Computed values

| Crystal | Symmetry | Case | experimental value | Theory | Remark | Calculated E_gap [eV] |
|---|---|---|---|---|---|---|
| rubidium triiodide | I4/mmm | - | - | AM05 | - | 0.00 |
| alpha-silicon nitride | - | uniaxial strain ∥ [11-20]: -1.5% | unstrained Si3N4 (P31c): optical gap 5.6 eV (powder, diffuse reflectance edge) | HSE06@PBE | - | 6.19 |
| Ga3O6Sc | Cm | biaxially strained by +2.4% in the (001) plane | - | HSE06 | - | 4.44 |
| AlN3Sc2 | Immm | - | - | HSEsol | - | 1.47 |
| demicheleite-(Br) (bismuth sulfobromide) | Pnma | uniaxial strain ∥ [010]: +2.4% | unstrained BiSBr (Pnma): optical gap 1.96 eV (optical absorption) | r²SCAN+rVV10 | - | 2.14 |
| copper antimony disulfide | Pnma | - | optical gap 1.5 eV (surface oxidised to antimony oxide, optical measurements) | HSE06 | - | 1.54 |
| LiMn2O3 | C2/c | - | - | r2SCAN | not the ground state | 0.00 |
| BGaNP | P-6m2 | uniaxial strain ∥ [11-20]: +0.8% | - | HSE06@PBE | - | 0.63 |
| potassium tetrachloroferrate(III) | P2_1/c | spin-unpolarized | - | PBE0 | doubtful: the run may have ended in a false, metastable or unconverged electronic or spin state | 3.17 |
| CaO6SrTi2 | I-42m | - | - | HSE06 | - | 3.66 |
| Cl6TiV | P-31m | uniaxial strain ∥ [0001]: -0.8% | - | vdW-DF-cx | - | 0.00 |
| Ga2SSe3Tl2 | P3m1 | - | - | optB88-vdW | - | 0.00 |